[DD-PBE0] fergusonite yttrium niobate, manganese replacing niobium, 1 out of 4: theoretical widest gap near the Fermi level = 4.006 eV, theoretical gap between filled and empty levels = 4.006 eV, net spin moment of the cell = 2 μB, largest spin moment on one atom = 1.674 μB [experimental value: undoped YNbO4 (C2/c): band gap = 4.4 eV (transmittance)]
[PBEsol+U] Ba2CuSi2O7 (C2/c), neutral barium vacancy, supercell size: 24 atoms: theoretical widest gap near the Fermi level = 3.593 eV, theoretical gap between filled and empty levels = 0.213 eV
[GGA-PBEsol] MgNi2Si2 (I4/mmm), (100) face, t_film = 5.7 Å: theoretical band gap = 0.0 eV
[GGA-PBEsol] Cu5Al (P-62m): density of states within about 0.2 eV of the Fermi level = 0.284 states/eV per atom
[PET-OMat-S (machine-learned potential)] LiSr2SiO4F (P2_1/m), platinum replacing lithium, 1 out of 4: substitution energy = 6.1 eV
[HSE06 hybrid DFT] Rb2PdO2 (Immm), sulfur replacing oxygen, 1 out of 14: theoretical widest gap near the Fermi level = 2.957 eV, theoretical gap between filled and empty levels = 2.957 eV
[MVS] Ti2NbMn3 (P4/mmm) (remark: doubtful): density of states within about 0.4 eV of the Fermi level = 1.024 states/eV per atom, spin polarisation near the Fermi level = -29.90 %, largest spin moment on one atom = 3.002 μB
[PET-MAD-S 1.6 (machine-learned potential)] Y3Pd3Zn2Cd (Amm2): shear modulus (Hill average) = 26.45 GPa, Young's modulus (Hill average) = 71.71 GPa, highest zone-centre vibration of the computed cell = 172.0 cm⁻¹, energy of mixing from YPdZn and YPdCd in the P-62m structure = 3.499 meV/atom, Poisson's ratio (Hill average) = 0.356, longitudinal speed of sound in a polycrystal = 3.950 km/s
[EAM (force field)] CoPt3Ni3 (Imm2) (remark: without LO-TO splitting): top optical phonon = 268 cm⁻¹
[EAM (force field)] Co2PtNiCu4 (P3m1), (11-20) face, t_film = 3.8 Å: surface energy = 2.1 J/m²
[r2SCAN+SOC] lithium niobite (LiNbO2), iridium replacing lithium, 12.5% Ir substitution: net spin moment of the cell = 1.925 μB, largest spin moment on one atom = 1.540 μB, largest orbital moment on one atom, in size = 0.389 μB
[MS-B86bl] LaPd2GaGe (P4/nmm), neutral carbon in an interstitial position, supercell size: 30 atoms: density of states within about 0.4 eV of the Fermi level = 0.579 states/eV per atom
[SCAN+rVV10] Fe13SnGe2 (P4/mmm) (remark: doubtful: it includes the strain energy of another functional's geometry): energy of mixing from Fe13Ge3 and Fe13Sn3 in the Pm-3m structure = 9.068 meV/atom
[B3LYP] Na2PdH4 (I4/mmm): theoretical widest gap near the Fermi level = 3.900 eV, theoretical gap between filled and empty levels = 3.900 eV
[r2SCAN+rVV10+SOC] Ba2Sn3S8 (C2/m), neutral S vacancy (site 1 of 3), 26-atom cell: theoretical widest gap near the Fermi level = 0.999 eV, theoretical gap between filled and empty levels = 0.999 eV
[SevenNet-l3i5 (machine-learned potential)] Pd4Au5 (I4/mmm): elastic constant C44 = 53.55 GPa, Poisson's ratio (Hill average) = 0.393, longitudinal speed of sound in a polycrystal = 3.531 km/s, transverse speed of sound in a polycrystal = 1.481 km/s, elastic Debye temperature = 194.6 K
[HISS] Nb8MoRh7 (Cmmm), distant dopant pair (remark: doubtful: it includes the strain energy of another functional's geometry): interaction energy of the pair (negative for attraction) = -1.049 eV
[r2SCAN+SOC] HfZrAsP (P-6m2), sulfur replacing phosphorus, 1 out of 8 (remark: doubtful: it includes the strain energy of another functional's geometry): substitution energy = -0.1 eV
[mBJ] Zn2Si2P3As (C2), germanium replacing arsenic, 1 out of 4: theoretical widest gap near the Fermi level = 1.381 eV, theoretical gap between filled and empty levels = 0.000 eV
[r2SCAN meta-GGA] K2PbMoWO8 (R3m): energy of formation = -2.2 eV per atom
[optB88-vdW] BaSr15 (P4/mmm), neutral strontium vacancy (site 3 of 7), supercell size: 32 atoms: density of states within about 0.4 eV of the Fermi level = 1.436 states/eV per atom
[HISS] monoclinic aluminum niobate, iridium replacing niobium, 25% Ir substitution (remark: doubtful: differences from other cells or methods may come from unequal k-meshes, smearings or other settings): largest spin moment on one atom = 0.891 μB
[DFT-LDA] CeNi2Ge2 (I4/mmm), cobalt replacing nickel, 25% Co substitution: density of states within about 0.4 eV of the Fermi level = 2.083 states/eV per atom, spin polarisation near the Fermi level = 9.86 %, net spin moment of the cell = 1.474 μB, largest spin moment on one atom = 0.707 μB
[r2SCAN meta-GGA] Mg3Ag3Zn2 (Immm), (100) surface, 8.3 Å film: mean distance to the nearest neighbour = 2.684 Å, distance between the film's outermost nuclei = 6.962 Å, shortest distance between two atoms = 2.596 Å